Computed values

| Crystal | Symmetry | Case | Functional | Remark | Result | experiment |
|---|---|---|---|---|---|---|
| Ca₂HgF₆ | Immm, No. 71 | - | DFT (LDA) | - | ΔEf -3.56 eV per atom | - |
| P₂OS₂ | Cmc2₁, No. 36 | - | rVV10 | - | minimum optical phonon frequency ω_min at the Γ point (imaginary modes negative) 50.64 cm^-1 | - |
| PtPdNi2Si2 | P4mm | -0.8% uniaxial strain along [001] | DFT-PBEsol | - | ρλ figure of merit for c-axis transport 34.08 10⁻¹⁶ Ω m²; strain energy Es 0.649 meV atom⁻¹; uniaxial stress σ (positive in tension) -2.167 GPa | - |
| ordered Ta₀.₇₅Nb₀.₂₅Rh | I4/mmm, No. 139 | - | DFT (LDA) | - | DOS within ~0.2 eV of EF 0.752 states/eV per atom | - |
| Rb₂CsKAg₄Te₄ | C2/m, No. 12 | - | DFT-HSE06 | - | max. Γ phonon freq. (computed cell) 140.8 cm^-1; alloy formation enthalpy from the P3̄m1 parent compounds RbKAg₂Te₂ and RbCsAg₂Te₂ 7.177 meV atom⁻¹ | - |
| CdTa₃B₈ | P6/mmm, No. 191 | - | DFT-r2SCAN | doubtful: it relaxed to a cell whose proportions differ from the given one's by over 8% | DOS within ~0.4 eV of EF 0.237 states/eV per atom | - |
| cubic GeSe | - | - | OFR2 | - | atomic volume 21.5 Å³/atom | GeSe (Pnma): volume = 22.91 Å³/atom (diffraction) |
| YInGa₂N₄ | I4̄, No. 82 | - | r2SCAN+D3(BJ)-ATM | - | ε(0) 11.7 | - |
| Y₃ZnGa₃Ge₂ | P6̄2m, No. 189 | - | DFT-PBEsol | - | bulk modulus B 83 GPa | - |
| SrP3 | C2/m | - | r2SCANh | - | atomic volume 22.5 Å³/atom | - |
| Li₂AgCu₂ | I4/mmm, No. 139 | - | HSEsol | doubtful: the cell and its end members may not have kept one structure | alloy formation enthalpy from the I4/mmm parent compounds Ag₃Cu₂ and Li₃Cu₂ -70.89 meV atom⁻¹ | - |
| RbLi₂Bi | Fm3̄m, No. 225 | - | DFT (LDA) | - | average electron effective mass 0.07 m_0 | - |
| Zn₃N₂ | P3̄m1, No. 164 | - | DFT-r2SCAN | - | atomic volume 10.9 Å³/atom | - |
| Rb2PbSe2O8 | R-3m | on the lattice of K2PbSe2O8 | DFT-r2SCAN | - | nearest-neighbor distance averaged over all atoms 1.869 angstrom; average of the 10 shortest interatomic distances from the Rb site 2.910 angstrom | - |
| AgSn₂ | Fm3̄m, No. 225 | -0.8% biaxial strain in the (111) plane | DFT-PBEsol | - | atomic volume 24.8 Å³/atom | - |
| omega-Zr | P6/mmm | - | DFT-PBEsol | - | minimum optical phonon frequency ω_min at the Γ point (imaginary modes negative) 67.69 cm^-1; ρab (phonon-limited, 300 K) 40.93 μΩ-cm; electron-phonon coupling parameter 0.623; electronic mean free path at T = 300 K 3.443 nm | Zr (P63/mmc): electron–phonon coupling constant = 0.41 (empirical value); Zr (hcp, P63/mmc): resistivity = 42.4 μΩ cm |
| ScGaF₆ | Fm3̄m, No. 225 | - | DFT-PBEsol | - | average electron effective mass 0.76 m_0 | - |
| ZnAl₂SnN₄ | I4̄, No. 82 | - | MACE-MPA-0+D3(BJ) (machine-learned potential) | - | atomic volume 11.9 Å³/atom | - |
| Rb₃K₃TeS₂Se₃ | R3, No. 146 | - | vdW-DF3-opt1 | - | atomic volume 35.1 Å³/atom | - |
| CaLaZn₄ | Imm2, No. 44 | - | PET-OMat-S (machine-learned potential) | - | ΔEf -0.34 eV per atom | - |
| Cu₂VTe₃S | Cm, No. 8 | - | SCAN+rVV10 | - | ΔEf -0.28 eV per atom | - |
| Sr₂Pb₄Sb₃As | Cm, No. 8 | - | DFT-r2SCAN | - | harmonic mean of the directional hole effective masses 0.436 m_0; arithmetic mean of the Voigt and Reuss shear moduli 18.00 GPa; E_VRH 44.85 GPa; ν (Hill average) 0.246; polycrystalline P-wave velocity 2.765 km/s | - |
| SrCuSi | P4/nmm, No. 129 | - | DFT (LDA) | - | DOS within ~0.2 eV of EF 0.477 states/eV per atom | - |
| Y₃Ir₂CuAl₃ | P6̄2m, No. 189 | - | DFT-HSE06 | - | DOS within ~0.2 eV of EF 0.417 states/eV per atom | - |